Computed values

crystal & symmetry & case & theory & remark & result & measured \\
\hline
CdZnSeTe & Pm & - & DFT (LDA) & - & computed width of the largest electronic gap close to EF 0.433 eV; computed energy gap between occupied and unoccupied states 0.433 eV & - \\
SiO2 & Pnnm & - & optB88-vdW & - & computed width of the largest electronic gap close to EF 6.447 eV; computed energy gap between occupied and unoccupied states 6.447 eV & SiO2 (quartz, P3121): band gap = 9.0 eV (approximate) \\
chalcostibite CuSbS2 & #62 & - & revM11 & - & computed width of the largest electronic gap close to EF 6.406 eV; computed energy gap between occupied and unoccupied states 6.406 eV & optical gap = 1.4 eV (taken as an indirect edge, at an unstated temperature, by diffuse reflectance, on a powder) \\
chalcopyrite ZnSiAs2 & - & tellurium at the arsenic position (Te_As), 5% Te-doped & DFT-HSE06 & - & computed width of the largest electronic gap close to EF 1.773 eV; computed energy gap between occupied and unoccupied states 0.000 eV & undoped ZnSiAs2 (I-42d): band gap = 1.7 eV \\
CsFeF4 & #129 & - & revPBE0 & not the ground state & computed width of the largest electronic gap close to EF 4.523 eV; computed energy gap between occupied and unoccupied states 4.523 eV; max. atomic spin moment ms 4.382 μ_B & - \\
CdSn3O4 & #11 & - & HLE16 & - & computed width of the largest electronic gap close to EF 0.765 eV; computed energy gap between occupied and unoccupied states 0.765 eV & - \\
CaLa2ZrO6 & P21/c & S substituting for O (site 3 of 3), 1 in 24 & DFT-HSE06 & - & computed width of the largest electronic gap close to EF 5.525 eV; computed energy gap between occupied and unoccupied states 5.525 eV & - \\
NaBiTi2O6 & P4mm & neutral Bi interstitial, 30-atom cell & PBEsol+U & - & computed width of the largest electronic gap close to EF 1.336 eV; computed energy gap between occupied and unoccupied states 0.000 eV & undoped Na0.5Bi0.5TiO3 (alloy, R3c): optical gap = 3.03 eV (ceramic, UV-visible) \\
Mg5ZnO6 & #115 & phosphorus at the oxygen position (P_O) (site 1 of 3), 1 out of 12 & r2SCANh & - & computed width of the largest electronic gap close to EF 1.525 eV; computed energy gap between occupied and unoccupied states 1.525 eV; net spin magnetisation per cell 1 μ_B; max. atomic spin moment ms 0.347 μ_B & - \\
gamma-Ge3N4 & Fd-3m & Re substituting for Ge (6-fold site), 1 in 12 & DFT-PBEsol & doubtful: the moment doesn't fit the electron count, so bands are partly filled on this k-mesh & computed width of the largest electronic gap close to EF 0.284 eV; computed energy gap between occupied and unoccupied states 0.000 eV & - \\
PdTe2O5 & #15 & neutral native oxygen interstitial (O_i), 32 atoms/cell & DFT-HSE06 & - & computed width of the largest electronic gap close to EF 1.598 eV; computed energy gap between occupied and unoccupied states 1.598 eV & - \\
Ga3PAs2 & #156 & - & DFT-PBEsol & - & computed width of the largest electronic gap close to EF 0.748 eV; computed energy gap between occupied and unoccupied states 0.748 eV & - \\